Simulation summary

Q: What does r2SCAN+U fit to orders give for Ruddlesden-Popper Ni2K3F7?
A: The magnon bandwidth W from a fit to the energies of magnetic configurations is 58 meV, the Curie-Weiss temperature from energy mapping is -237 K, the spin-wave speed c from a spin model fitted to the energies of magnetic orderings is 22.8 km/s and the MFA antiferromagnetic transition temperature T_N by energy-mapping analysis is 226 K.

Q: What does r2SCAN+U fit to orders give for MnNiAc2O6 (#148)?
A: The magnon bandwidth W from a fit to the energies of magnetic configurations is 245 meV, the Curie-Weiss temperature from energy mapping is 438 K and the spin-wave stiffness D from energy mapping is 191 meV Å².

Task: estimate the r2SCAN+U fit to orders result for CoNi2K2F9 (#156).
Answer: magnon bandwidth W from a fit to the energies of magnetic configurations 114 meV, Curie-Weiss temperature from energy mapping -422 K, spin-wave speed c from a spin model fitted to the energies of magnetic orderings 25.8 km/s and MFA antiferromagnetic transition temperature T_N by energy-mapping analysis 439 K

Task: estimate the r2SCAN+U fit to orders result for rutile NiF2.
Answer: magnon bandwidth W from a fit to the energies of magnetic configurations 19 meV, Curie-Weiss temperature from energy mapping -82 K, spin-wave speed c from a spin model fitted to the energies of magnetic orderings 6.5 km/s and MFA antiferromagnetic transition temperature T_N by energy-mapping analysis 71 K
Experimentally, it has a Curie-Weiss temperature of -116 K (tetragonal).

Q: What does r2SCAN+U fit to orders give for VOF (#14)?
A: The magnon bandwidth W from a fit to the energies of magnetic configurations is 160 meV, the Curie-Weiss temperature from energy mapping is 317 K and the spin-wave stiffness D from energy mapping is 71 meV Å².
When VOF (rutile, P42/mnm) is measured, the Curie-Weiss temperature is -10 K.

Q: What does r2SCAN+U fit to orders give for CrNiLa2O6 (#14)?
A: The magnon bandwidth W from a fit to the energies of magnetic configurations is 68 meV, the Curie-Weiss temperature from energy mapping is 119 K and the spin-wave stiffness D from energy mapping is 54 meV Å².

Task: estimate the r2SCAN+U fit to orders result for MnF2 (Pbcn).
Answer: magnon bandwidth W from a fit to the energies of magnetic configurations 8 meV, Curie-Weiss temperature from energy mapping -65 K, spin-wave speed c from a spin model fitted to the energies of magnetic orderings 2.7 km/s and MFA antiferromagnetic transition temperature T_N by energy-mapping analysis 75 K
Experimentally, MnF2 (P42/mnm) has a Curie-Weiss temperature of -97 K (fitted from 200 to 300 K, from the magnetic susceptibility).

Q: What does r2SCAN+U fit to orders give for CoLiF4 (#14)?
A: The magnon bandwidth W from a fit to the energies of magnetic configurations is 29 meV, the Curie-Weiss temperature from energy mapping is -222 K, the spin-wave speed c from a spin model fitted to the energies of magnetic orderings is 12.0 km/s and the MFA antiferromagnetic transition temperature T_N by energy-mapping analysis is 221 K.

Task: estimate the r2SCAN+U fit to orders result for CaMn2O4 (Pbcm).
Answer: magnon bandwidth W from a fit to the energies of magnetic configurations 43 meV, Curie-Weiss temperature from energy mapping -56 K, spin-wave speed c from a spin model fitted to the energies of magnetic orderings 7.3 km/s and MFA antiferromagnetic transition temperature T_N by energy-mapping analysis 222 K

Q: What does r2SCAN fit to orders give for LiCr5Se8 (C2/m)?
A: The magnon bandwidth W from a fit to the energies of magnetic configurations is 94 meV, the Curie-Weiss temperature from energy mapping is 356 K and the spin-wave stiffness D from energy mapping is 137 meV Å².

Q: What does r2SCAN+U fit to orders give for CrK2OF5 (#63)?
A: The magnon bandwidth W from a fit to the energies of magnetic configurations is 0.000 meV, the Curie-Weiss temperature from energy mapping is -1 K and the spin-wave speed c from a spin model fitted to the energies of magnetic orderings is 0.2 km/s.

Task: estimate the r2SCAN+U+rVV10 fit to orders result for MnRbBr3 (#221).
Answer: magnon bandwidth W from a fit to the energies of magnetic configurations 12 meV, Curie-Weiss temperature from energy mapping -170 K and spin-wave speed c from a spin model fitted to the energies of magnetic orderings 5.6 km/s

Q: What does r2SCAN+U fit to orders give for perovskite CoTlF3?
A: The magnon bandwidth W from a fit to the energies of magnetic configurations is 26 meV, the Curie-Weiss temperature from energy mapping is -167 K, the spin-wave speed c from a spin model fitted to the energies of magnetic orderings is 9.6 km/s and the MFA antiferromagnetic transition temperature T_N by energy-mapping analysis is 154 K.

Task: estimate the r2SCAN+U fit to orders result for MnSe2O5 (#15).
Answer: magnon bandwidth W from a fit to the energies of magnetic configurations 1 meV, Curie-Weiss temperature from energy mapping -9 K, spin-wave speed c from a spin model fitted to the energies of magnetic orderings 0.9 km/s and MFA antiferromagnetic transition temperature T_N by energy-mapping analysis 11 K

Task: estimate the r2SCAN+rVV10 fit to orders result for CrCs2I4 (#64).
Answer: magnon bandwidth W from a fit to the energies of magnetic configurations 174 meV and Curie-Weiss temperature from energy mapping 674 K

Task: estimate the r2SCAN+U fit to orders result for BaFe2P2O8 (#148).
Answer: magnon bandwidth W from a fit to the energies of magnetic configurations 29 meV, Curie-Weiss temperature from energy mapping -23 K, spin-wave speed c from a spin model fitted to the energies of magnetic orderings 5.7 km/s and MFA antiferromagnetic transition temperature T_N by energy-mapping analysis 170 K

Task: estimate the r2SCAN+U fit to orders result for CoCsO2 (#98).
Answer: magnon bandwidth W from a fit to the energies of magnetic configurations 162 meV, Curie-Weiss temperature from energy mapping -1431 K and spin-wave speed c from a spin model fitted to the energies of magnetic orderings 51.7 km/s

Task: estimate the r2SCAN+U fit to orders result for TiVF6 (P21/c).
Answer: magnon bandwidth W from a fit to the energies of magnetic configurations 19 meV, Curie-Weiss temperature from energy mapping 74 K and spin-wave stiffness D from energy mapping 93 meV Å²

Q: What does r2SCAN+U fit to orders give for CoNaF3 (#62)?
A: The magnon bandwidth W from a fit to the energies of magnetic configurations is 20 meV, the Curie-Weiss temperature from energy mapping is -119 K, the spin-wave speed c from a spin model fitted to the energies of magnetic orderings is 7.4 km/s and the MFA antiferromagnetic transition temperature T_N by energy-mapping analysis is 116 K.
When it is measured, the Curie-Weiss temperature is -207 K.

Task: estimate the r2SCAN+rVV10 fit to orders result for MnS (#136).
Answer: magnon bandwidth W from a fit to the energies of magnetic configurations 74 meV and Curie-Weiss temperature from energy mapping -1479 K
As measured, MnS (fcc Mn sublattice, Fm-3m) has a Curie-Weiss temperature of -528 K.

Q: What does r2SCAN fit to orders give for Cr3PbTlSe6 (#5)?
A: The magnon bandwidth W from a fit to the energies of magnetic configurations is 78 meV and the Curie-Weiss temperature from energy mapping is 299 K.

Task: estimate the r2SCAN+U fit to orders result for PtCoF6 (#148).
Answer: magnon bandwidth W from a fit to the energies of magnetic configurations 3 meV, Curie-Weiss temperature from energy mapping 11 K and spin-wave stiffness D from energy mapping 13 meV Å²

Task: estimate the r2SCAN+U+rVV10 fit to orders result for α-VO5S (#85).
Answer: magnon bandwidth W from a fit to the energies of magnetic configurations 6 meV, Curie-Weiss temperature from energy mapping 8 K and spin-wave stiffness D from energy mapping 14 meV Å²

Q: What does r2SCAN+U fit to orders give for rocksalt CoO?
A: The magnon bandwidth W from a fit to the energies of magnetic configurations is 68 meV, the Curie-Weiss temperature from energy mapping is -198 K, the spin-wave speed c from a spin model fitted to the energies of magnetic orderings is 19.7 km/s and the MFA antiferromagnetic transition temperature T_N by energy-mapping analysis is 351 K.
Measurements on it find a Curie-Weiss temperature of -330 K (MgO type).